First-principles data

Mg4Pt2Cd [R-3m] | DFT-r2SCAN | bulk modulus B0: 85 GPa
Cd2Sn2As3P [C2] | r2SCAN+rVV10 | crystallographic density Dx: 5.47 g cm⁻³ | decomposition energy (negative if stable): 2 meV atom⁻¹ | cohesion energy: 2.96 eV/atom
Mg2Ni2Sn [Immm] | r2SCAN+rVV10 | transport spin polarisation Pt (negative for minority spin): 0.00 % | Fermi velocity (RMS average): 6.27 10⁵ m/s | smallest principal value of the plasma frequency tensor: 4.00 eV | ρλ product: 12.6 10⁻¹⁶ Ω m² | ρλ figure of merit along the optimum axis: 8.0 10⁻¹⁶ Ω m² | ρ × λ (worst-case axis): 20.4 10⁻¹⁶ Ω m²
BiGeTe3 [R-3] | r2SCAN+rVV10 | shear modulus μ: 14 GPa | Young's modulus (Y): 35 GPa
monoclinic As2Te3, (100) surface | r2SCAN+D4 | surface formation energy: 0.18 J/m2
α-CF4 [C2/c], (11-2) surface | r2SCAN+rVV10 | surface formation energy: 0.10 J/m2
ordered AlSb0.25As0.75 [P-43m] | r2SCAN+rVV10 | lattice thermal conductivity along the a axis at 300 K from the Boltzmann transport equation with r2SCAN: 52.79 W m-1 K-1 | b-axis lattice thermal conductivity at 300 K from the Boltzmann transport equation with r2SCAN: 52.79 W m-1 K-1 | lattice thermal conductivity κL in the c direction at 300 K from the phonon BTE with the r2SCAN functional: 52.79 W m-1 K-1 | thermal-conductivity-weighted median phonon mean free path at 300 K from r2SCAN BTE calculations: 375.9 nm | isotopically pure average lattice thermal conductivity at 300 K (r2SCAN, BTE): 53.67 W m-1 K-1 | Γ_4ph/Γ_total of heat-carrying phonons at 300 K (r2SCAN, BTE): 16.0 %
Ba2Bi2O5 [P21/c] | r2SCAN+rVV10 | crystallographic density Dx: 7.79 g cm⁻³ | decomposition energy (negative if stable): -37 meV atom⁻¹ | cohesion energy: 4.80 eV/atom
wurtzite CdTe | Boltzmann equation in r2SCAN+rVV10 | coherence fraction κC/(κP + κC) at 300 K from r2SCAN BTE calculations: 1.44 % | r2SCAN+rVV10 anisotropy ratio (max/min) of the lattice thermal conductivity at 300 K: 1.06 | lattice thermal conductivity along the least conductive direction at 300 K (dispersion-corrected r2SCAN): 3.86 W m-1 K-1 | average frequency-normalised phonon broadening at 300 K from r2SCAN including dispersion interactions: 3.0 % | lattice thermal conductivity (κxx + κyy + κzz)/3 at 300 K (r2SCAN, BTE): 3.94 W m-1 K-1; vs observed: CdTe (F-43m): thermal conductivity 7.5 W/(m K) (300 K)
YMoO3 [Pnma] | a symmetry test for piezoelectricity | highest thin-film figure of merit for energy harvesting (e31,f²/ε): 0.0 GPa | hydrostatic piezoelectric strain constant: 0.0 pC/N | maximum shear-mode piezoelectric charge coefficient: 0.0 pC/N | maximum thickness-shear mode (TSM) coupling k²: 0.0 %
Li4ScPd3 [Immm] | DFT-r2SCAN | enthalpy of formation: -0.49 eV/atom
ZnBeTe2 [P-4m2] | HSE06 with spin-orbit coupling where it matters, averaged at 300 K, over all directions | avg. mh* at the HSE06 level: 0.41 mₑ
Ga2SiS [I-42d] | DFT-r2SCAN | cell volume per atom: 21.5 Å3/atom
KTl2MoF6 [Fm-3m] | r2SCAN+U (remark: the magnetic order is undecided) | maximum local magnetic moment: 1.73 Bohr magnetons | saturation magnetization: 0.19 T | energy of the lowest non-ferromagnetic order relative to the ferromagnetic state: 0.0 meV per magnetic atom
ZrMo3N4 [Pm-3m] | DFT-r2SCAN | total magnetic moment per atom: 0.07 μB per atom
ordered AlAs0.5P0.5 [R3m] | DFT-HSE06 | calculated minimum direct energy gap: 2.99 eV